Calculated properties

VNa2OF5 [P31, no. 144] by PBE+U => magnetic moment 0.0 μB per atom
Ni8Ge3Si5 [Cm, no. 8] by DFT-PBEsol => lattice constant a 11.23 Å, lattice constant b 6.724 Å, lattice constant c 5.216 Å, density 6.981 g/cm³, mean distance to the nearest neighbour 2.286 Å, β of the conventional cell 90.04 °
Nb3Si3C5 [Cm] by r2SCAN+rVV10 => density of states within about 0.4 eV of the Fermi level 0.174 states/eV per atom
InNaBr4 [R-3m, no. 166] by DFT-PBE => volume 30 Å³ per atom; vs lab value: InNaBr4 (P212121): volume 32.80 Å³/atom (diffraction)
rock-salt manganous sulfide, at 6 GPa by revPBE (remark: not the ground state) => volume 16 Å³ per atom; vs lab value: MnS (Fm-3m) at ambient pressure: volume 17.82 Å³/atom (diffraction)
Al2AsSb [P3m1, no. 156], +3% uniaxial strain along [1-100] by DFT-PBE => lattice constant a 4.305 Å, lattice constant c 6.921 Å, density 3.821 g/cm³, mean distance to the nearest neighbour 2.550 Å, shortest distance from Al to its first shell of neighbours 2.498 Å, longest distance from Al to its first shell of neighbours 2.699 Å
AlInCu2Se4 [I-4, no. 82], +1.5% uniaxial strain along [100] by DFT-PBE (remark: doubtful: it includes the strain energy of another functional's geometry) => energy relative to the unstrained cell -0.920 meV/atom
MgGeO3 [R32], +1.2% biaxial strain in the (0001) plane by DFT-HSE06 => computed smallest direct gap 4.734 eV; vs lab value: unstrained MgGeO3 (Pbca): optical gap 5.68 eV (polycrystal, 295 K, diffuse reflectance)
TiZrHfN3 [Imm2, no. 44], -0.75% uniaxial strain along [100] by DFT-PBEsol => longest distance from N to its first shell of neighbours 2.280 Å, mean transverse strain 0.201 %
yttrium nickel borocarbide [I4/mmm, no. 139], at 9 GPa by DFT-PBE => density of states within about 0.2 eV of the Fermi level 0.450 states/eV per atom, Drude plasma energy (mean over directions) 4.608 eV, Drude plasma energy (in the basal plane) 4.843 eV, Drude plasma energy (along c) 4.097 eV, resistivity times mean free path, ρλ (mean over directions) 10.22 10⁻¹⁶ Ω m², resistivity times mean free path, ρλ (in the basal plane) 9.273 10⁻¹⁶ Ω m²; vs lab value: YNi2B2C (I4/mmm) at ambient pressure: plasma energy 4.25 eV (reflectance and EELS)
Na2HCl [R-3m, no. 166], +1% biaxial strain in the (0001) plane by DFT-PBEsol => energy relative to the unstrained cell 0.471 meV/atom, mean in-plane stress, positive in tension 0.472 GPa
face-centered cubic palladium, -2% biaxial strain in the (110) plane by MEAM (force field) => energy relative to the unstrained cell 9.412 meV/atom, mean in-plane stress, positive in tension -5.073 GPa
HfTa2Nb2N5 [I4mm], I4mm order with 40% unlike pairs by DFT-PBEsol => volume 11 Å³ per atom
KCsO [F-43m, no. 216], +1.6% biaxial strain in the (111) plane by PBE0 => computed band gap 3.8 eV
Ag2PbGeSe4 [Ama2] by mBJ => electron effective mass 0.45 electron masses
AlIn2AsSb2 [Imm2, no. 44] by DFT-r2SCAN => volume 31 Å³ per atom
ZrTa2HfSi4 [Pmm2, no. 25] by DFT-r2SCAN => density of states within about 0.2 eV of the Fermi level 0.396 states/eV per atom
ZnMgO2 [R-3m, no. 166], -1.2% biaxial strain in the (0001) plane by optB88-vdW => volume 10 Å³ per atom
CsCl-type AlPt, +1.5% biaxial strain in the (001) plane by DFT-r2SCAN => computed band gap 0.0 eV; vs lab value: unstrained AlPt (P213): band gap 0 eV (a metal, no gap)
NbWP2Cl2 [P-6m2, no. 187] by rev-vdW-DF2 => density of states within about 0.2 eV of the Fermi level 0.548 states/eV per atom
BaCl2 [Pnma], -2.25% biaxial strain in the (100) plane by DFT-PBEsol => electron effective mass 0.67 electron masses
cubic aluminium arsenide, -3% biaxial strain in the (001) plane, other dimensions held by GFN1-xTB (tight binding) => lowest optical phonon at the zone centre (negative if imaginary) 378.9 cm⁻¹
ZnLaPO [P4/nmm, no. 129] by DFT-PBE (remark: without LO-TO splitting) => highest zone-center phonon 436 cm⁻¹
SnAl2SrO6 [R32, no. 155] by MACE-MPA-0 (machine-learned potential) => volume 11 Å³ per atom